When WMnAl [I4mm, tetragonal] (at the lattice parameters of CrMnAl) is calculated with MACE-MPA-0 (machine-learned potential) (remark: without LO-TO splitting), the ω_max(Γ) is 410 1/cm.

We ran optB86b-vdW on WS2 [P6_3mc, hexagonal] and found that its near-Fermi-level density of states (DOS, window half-width ≈ 0.2 eV) is 0.399 states/eV per atom.

When Ga6PAs5 [P3m1] is calculated with r2SCAN, the a-axis length is 3.968 Å, the c is 19.64 Å, the mass density is 5.109 g/cm³ and the mean nearest-neighbor separation is 2.427 Å.

We ran PET-OMat-S (machine-learned potential) on Y3TiRu4 [P4/mmm, tetragonal] and found that its volume per atom is 18.3 Å³/atom.

When Pt2Mo-type VNi2 is calculated with r2SCAN, the near-Fermi-level density of states (DOS, window half-width ≈ 0.2 eV) is 0.819 states/eV per atom and the ⟨vF⟩ is 3.619 10⁵ m/s.

When NaCaHgSb [F-43m, cubic] is calculated with PBEsol+D3, the hole conductivity effective mass (directional harmonic mean) is 0.121 m0.

We ran PBEsol on Cr8Al3B [P422, tetragonal] and found that its formation energy from the elements is 0.20 eV/atom.

We ran PBEsol on HSE06 bands+SOC on GaS [R3m, rhombohedral] (remark: doubtful: differences from other cells or methods may come from unequal k-meshes, smearings or other settings) and found that its orientation-averaged electron mobility at 300 K is 92.47 cm2/V·s, its in-plane (basal) electron mobility at 300 K is 96.81 cm2/V·s, its electron mobility along the c axis at 300 K is 83.80 cm2/V·s, its μp at 300 K (isotropic average) is 67.09 cm2/V·s, its μh in the basal plane at 300 K is 21.11 cm2/V·s and its μh (∥ c, 300 K) is 159.1 cm2/V·s. Experimentally, GaS (P63/mmc) has an electron mobility of 12 cm²/(V s) (Hall mobility), an electron mobility of 25 cm²/(V s) (single crystal, 298 K, Hall mobility, n-type, under illumination, photo-Hall effect), a hole mobility of 80 cm²/(V s) and a hole mobility of 80 cm²/(V s) (295 K).

We ran LDA on CsICl6 [R-3m, rhombohedral] and found that its volume per atom is 28.4 Å³/atom.

We ran HSE06 on CsN3 [R-3m] and found that its volume per atom is 28.2 Å³/atom.

When Th3Se3H3IBr2 [Cm, monoclinic] is calculated with rVV10, the lowest Γ-point phonon frequency excluding acoustic modes (imaginary reported as negative) is 56.44 1/cm.

When SrCaCuGa [R3m, rhombohedral] is calculated with HSE06 (remark: doubtful: it includes the strain energy of another functional's geometry), the formation energy from the elements is -0.25 eV/atom.

When 2H-ZnSe (biaxial ε∥ = -1.5%, (10-10) plane) is calculated with PBEsol+D3(BJ) (remark: without LO-TO splitting), the ω_max(Γ) is 236 1/cm. In the lab, unstrained ZnSe (zinc blende, F-43m) shows a highest zone-centre phonon of 205 cm⁻¹ (powder, 300 K, Raman scattering).

We ran HISS on LiYSSe [R3m] (remark: without LO-TO splitting) and found that its ω_max(Γ) is 306 1/cm.

We ran PBEsol on LaCu2Zn2 [I4/mmm, tetragonal] (biaxial ε∥ = +2%, (110) plane) (remark: without LO-TO splitting) and found that its ω_max(Γ) is 194 1/cm.

We ran PET-OMAD-S (machine-learned potential) on Ba5Sb3P [Cmc2_1, orthorhombic] and found that its highest phonon frequency at q = 0 for the cell used in the calculation is 249.6 1/cm and its mixing enthalpy with respect to Cmce Ba5P4 and Cmce Ba5Sb4 is 32.27 meV atom⁻¹.